compound & space group & system & functional & mean atomic volume [Å³/atom] & experiment \\
\hline
GeMo₃C₃Sn & P3m1, no. 156 & under an applied pressure of 20 GPa & GGA-PBE & 14.0 & - \\
Sn3GeO8 & Cmmm & - & GGA-PBEsol & 11.5 & - \\
zinc-blende InP & F-43m & - & r²SCAN & 25.7 & volume 25.41 Å³/atom (diffraction) \\
AlInPAs & R3m, no. 160 & - & revPBE & 25.4 & - \\